Calculated properties

MgCu2-type ErAl$_{2}$ / PBE / volume 20 Å3/atom
PtNi$_{3}$Ge$_{4}$ [P4/mmm] / RPBE / computed electronic band gap 0.0 eV
Hf2TaNbC4 [Imma], Imma order with 46% unlike pairs / WC (remark: doubtful: it includes the strain energy of another functional's geometry) / energy relative to the P2/m ordering -0.491 meV per atom
rock-salt LiCl [Fm-3m], +2.4% biaxial strain in the (110) plane / PBEsol / volume 17 Å3/atom; vs observed: unstrained LiCl (Fm-3m): volume 17.00 Å³/atom (diffraction)
MnZn$_{5}$O$_{6}$ [Cm] / r2SCAN (remark: not the ground state) / magnetic moment per atom 0.4 μ_B/atom
Cs$_{2}$HfCl$_{6}$ [Fm$\bar{3}$m] / MACE-MPA-0 (machine-learned potential) / v$_{L}$ (polycrystal) 1.807 km s⁻¹ / transverse wave speed c$_{T}$ in a polycrystalline solid 1.034 km s⁻¹ / θ$_{D}$ from elastic constants 104.7 K
C1b NiMnSb / PBE / frequency of the lowest Γ-point optical mode (negative values denote imaginary frequencies) 174.2 cm-1
Au$_{2}$O in the cuprite structure / PBEsol / volume 17 Å3/atom
marcasite-type OsAs$_{2}$ / PBEsol / G$_{H}$ 127.8 GPa / isotropic Young's modulus in the Voigt–Reuss–Hill (VRH) scheme 311.9 GPa
In2Al2AsSb3 [Imm2], at 1 GPa / r2SCAN / unit cell dimension a 5.696 angstrom / lattice constant b 5.795 angstrom / c 11.90 angstrom / ρ$_{calc}$ 6.121 g cm⁻³ / mean nearest-neighbor separation 2.740 angstrom / min. Sb–1NN distance 2.753 angstrom
SnSb2S2Te2, sheet, +2% biaxial strain in its plane / HSE06@PBE (remark: doubtful) / IP 5.4 eV
InGaTe2 [I222], at 1 GPa / r2SCAN / volume 30 Å3/atom
Heusler TiFe2Sn [Fm-3m] / r2SCAN (remark: without LO-TO splitting) / ω$_{max}$(Γ) 278 cm-1
Ba$_{4}$As$_{3}$ [I$\bar{4}$3d], -3% uniaxial strain along [001] / PET-OMat-S (machine-learned potential) / energy difference ΔE with respect to the unstrained lattice 5.347 meV per atom / applied uniaxial stress (σ > 0 for tension) -1.613 GPa
Li$_{7}$Au$_{2}$N$_{3}$ [R$\bar{3}$m] / PBE / volume 12 Å3/atom
YTaSe4 [P-6m2], using the InTaSe4 cell parameters / r2SCAN+rVV10 / DOS near E$_{F}$ (about ±0.2 eV) 1.005 states/eV per atom
Cs$_{6}$OBr$_{4}$ [R$\bar{3}$c], -0.8% biaxial strain in the (0001) plane / PBE / energy difference ΔE with respect to the unstrained lattice 0.362 meV per atom / average in-plane normal stress (+ tensile, − compressive) -0.148 GPa
TiNbSi$_{4}$ [F222] / MACE-MPA-0 (machine-learned potential) / incompressibility 183 GPa
Cd$_{2}$SSe [Cc] / PBE+D3(BJ) / computed electronic band gap 0.8 eV
In$_{3}$GaP$_{4}$ [P$\bar{4}$3m], -1.2% uniaxial strain along [110] / PET-OMat-S (machine-learned potential) / energy difference ΔE with respect to the unstrained lattice 1.053 meV per atom / applied uniaxial stress (σ > 0 for tension) -1.117 GPa
B$_{4}$P$_{2}$AsSb [R3m] / PET-OMat-S (machine-learned potential) / incompressibility 129 GPa
SnGe$_{3}$ [P3m1], +2.4% uniaxial strain along [0001], other dimensions held / GFN1-xTB (tight binding) / energy difference ΔE with respect to the unstrained lattice 5.569 meV per atom / applied uniaxial stress (σ > 0 for tension) 2.533 GPa
SnTe [Cmcm], -1% uniaxial strain along [100] / rev-vdW-DF2 / maximum first-shell Te–neighbour separation r$_{max}$ 3.203 angstrom / mean transverse normal strain 0.374 %
Al$_{4}$P$_{3}$As [Pm], +1.5% biaxial strain in the (100) plane / WC / computed electronic band gap 1.3 eV